Simulation summary

formula & space group & experimental value & functional & result \\
\hline
UNp$_2$TaN$_4$ & P2/m, No. 10 & - & HSE & calculated bandgap energy 0.00 eV \\
ThCr2Si2-type SrPd2Sb2 & I4/mmm & - & r²SCAN & cell volume per atom 23.8 Å^3/atom \\
Ca$_2$AgAu$_3$Ge$_4$ & P$\bar{4}$m2, No. 115 & - & r²SCAN & Ag 4d electron count per atom (filled states) 9.8; silver 4d band centre (filled states only, Fermi level at zero) -5.17 eV; Au 5d electron count per atom (filled states) 9.6; gold 5d band centre (filled states only, Fermi level at zero) -5.26 eV; Ge 4s electron count per atom (filled states) 1.7; germanium 4s band centre (filled states only, Fermi level at zero) -8.51 eV \\
CsLiSO3·2H2O & Cm & - & r2SCAN shifted to the HSE06 gap & direct-transition absorption onset at α = 1 × 10⁴ cm⁻¹ 6.39 eV; calculated absorption onset relative to the band gap 0.48 eV; direct-transition absorption onset at α = 10 × 10⁴ cm⁻¹ 6.47 eV; linear absorption coefficient (direct transitions, 589 nm) 0.00 per μm; ideal PCE at 0.5 μm absorber thickness (direct transitions only) 0.0 % \\
Ir$_5$Sn$_7$ & I4mm, No. 107 & - & r²SCAN & product of resistivity and electron mean free path along the least favourable axis 39.2 ×10⁻¹⁶ Ω m² \\
Sc$_2$Zn$_{16}$Ge & R3m, No. 160 & - & r²SCAN & unscreened Drude plasma frequency ħω_p 4.03 eV; lowest unscreened intraband plasma energy over electric-field directions 3.77 eV; lowest volume plasmon energy E$_p$ 13.06 eV; α$_s$ (opaque sample) 36 %; visible transmittance T$_{vis}$ at a film thickness of 10 nm 14 %; spectral extent of optical hyperbolicity 0.00 eV \\
NiIr4 & R-3m & - & r²SCAN & L* (CIELAB colour) 89; CIELAB red-green coordinate a* 1; CIELAB b* 1; chroma (C*$_{ab}$) 2 \\
U$_2$(C$_2$O$_4$)F$_6$·2H$_2$O & C2/c, No. 15 & - & r2SCAN+U & largest sphere-integrated spin magnetic moment 1.70 Bohr magnetons; ΔE (lowest non-altermagnetic order minus lowest altermagnetic order) -0.6 meV per magnetic atom \\
Tl4Pa3NbO12 & Im-3m & - & r²SCAN & cell volume per atom 15.9 Å^3/atom \\
Mg2ZnTeO6 & R3 & - & r²SCAN & band-gap shift per unit pressure 32.1 meV/GPa; calculated ∂E$_g$/∂(ln V) -4.67 eV; calculated rate of change of the minimum vertical gap with the natural logarithm of volume -4.57 eV; bulk modulus −V(∂P/∂V) 146 GPa \\
BaCaFeSe$_3$ & Cmcm, No. 63 & - & HSE & calculated bandgap energy 2.43 eV \\
SnSb4Se7 & P21/m & - & r2SCAN+rVV10 & hole eff. mass (12° from bc-plane normal) 0.29 m_e; m$_h$* (∥ b) 0.37 m_e; hole effective mass m$_h$* at 12° from [001] 0.77 m_e \\
Sr$_3$Ni$_2$O$_6$ & I4/mmm, No. 139 & - & r2SCAN+U & K$_0$ 114 GPa \\
zirconia & Pbca, No. 61 & - & r²SCAN & m$_e$* 1.00 m_e \\
YbU(BO$_3$)$_2$ & R$\bar{3}$, No. 148 & - & r2SCAN+U & U 5f electron count per atom (filled states) 3.0; uranium 5f band centre (filled states only, Fermi level at zero) -1.13 eV; B 2p electron count per atom (filled states) 1.0; boron 2p band centre (filled states only, Fermi level at zero) -7.55 eV; O 2p electron count per atom (filled states) 4.8; oxygen 2p band centre (filled states only, Fermi level at zero) -5.89 eV \\
Sr$_2$IrZn$_6$ & P$\bar{3}$m1, No. 164 & - & r²SCAN & Sr 4d PDOS at E$_F$ (states/eV/Sr atom) 0.63; Ir 5d PDOS at E$_F$ (states/eV/Ir atom) 0.44; Zn 3d PDOS at E$_F$ (states/eV/Zn atom) 0.008 \\
Sc$_2$HfN$_3$ & P$\bar{3}$m1, No. 164 & - & r²SCAN & reflection dip wavelength λ$_{dip}$ 550 nm; minimum reflectance of the dip 1 % \\
Tl2TaBr2Cl4 & C2/m & - & r2SCAN+rVV10 & cell volume per atom 27.9 Å^3/atom \\
TaCoP & Pnma & - & r²SCAN & Co NQCC (absolute value) 17.0 MHz; frequency of the uppermost Co NQR line 3.53 MHz; electric field gradient V$_{zz}$ at P 1.86 ×10²¹ V/m²; asymmetry parameter of the electric field gradient at P 0.08 \\
Sr$_3$Rh$_4$Pb$_{13}$ & Pm$\bar{3}$n, No. 223 & volume = 25.40 Å³/atom (diffraction) & r²SCAN & cell volume per atom 26.5 Å^3/atom \\
Mg$_3$Pd & Pmmn, No. 59 & - & r²SCAN & mean net atomic charge of Mg from Bader analysis 1.40 e; mean net atomic charge of Pd from Bader analysis -4.21 e \\
SrFeIrP$_2$ & I$\bar{4}$m2, No. 119 & - & r²SCAN & fractional change in magnetic moment per fractional change in volume 1.69; bulk modulus −V(∂P/∂V) 77.8 GPa \\
K$_2$LaNpO$_6$ & Fm$\bar{3}$m, No. 225 & - & r²SCAN & electric field gradient V$_{zz}$ at K 0.00 ×10²¹ V/m²; electric field gradient V$_{zz}$ at La 0.00 ×10²¹ V/m²; electric field gradient V$_{zz}$ at Np 0.00 ×10²¹ V/m²; electric field gradient V$_{zz}$ at O 2.79 ×10²¹ V/m²; asymmetry parameter of the electric field gradient at O 0.00; O NQCC (absolute value) 1.72 MHz \\
RbCeHg2I8 & P-1 & - & r2SCAN+U & magnetic moment at the Ce site 1.03 Bohr magnetons \\
CaY3Ru & C2/m & - & r²SCAN & cell volume per atom 30.4 Å^3/atom \\
SrZnIn$_2$ & Cmcm, No. 63 & - & r²SCAN & interband ε$_2$ at 0.5 eV 37; interband ε$_2$ at 0.75 eV 30; interband ε$_2$ at 1 eV 25; interband ε$_2$ at 1.25 eV 26; interband ε$_2$ at 1.5 eV 29; interband ε$_2$ at 2 eV 30 \\
BaHfTe$_3$ & Pnma, No. 62 & - & r2SCAN+rVV10 & K/μ 1.76; longitudinal sound velocity v$_L$ 3.14 km s⁻¹; transverse elastic wave velocity v$_t$ 1.79 km s⁻¹; v$_m$ 1.99 km s⁻¹; T$_D$ 184 K; theoretical minimum κ$_L$ 0.36 W/m-K \\
La4Pd2Ag5 & P2/m & - & r²SCAN & mean net atomic charge of La from Bader analysis 1.45 e; mean net atomic charge of Pd from Bader analysis -1.12 e; mean net atomic charge of Ag from Bader analysis -0.71 e \\
Y$_4$CoIn$_3$ & P4/mmm, No. 123 & - & r²SCAN & average Bader volume of Y 17.9 Å^3; average Bader volume of Co 25.3 Å^3; average Bader volume of In 33.9 Å^3 \\
Ca4N2S & Cmcm & - & HSE & calculated bandgap energy 1.90 eV \\
Mg2Ag3Ge & P63/mmc & - & r²SCAN & average Bader volume of Mg 7.5 Å^3; average Bader volume of Ag 24.2 Å^3; average Bader volume of Ge 23.6 Å^3 \\
C12H8Ag3N3O7 & P-1 & - & r2SCAN+rVV10 & stiffness coefficient c$_{44}$ 5.0 GPa; stiffness coefficient c$_{55}$ 7.7 GPa; stiffness coefficient c$_{66}$ 7.8 GPa; stiffness coefficient c$_{14}$ 0.2 GPa; stiffness coefficient c$_{15}$ -4.1 GPa; stiffness coefficient c$_{16}$ 0.8 GPa \\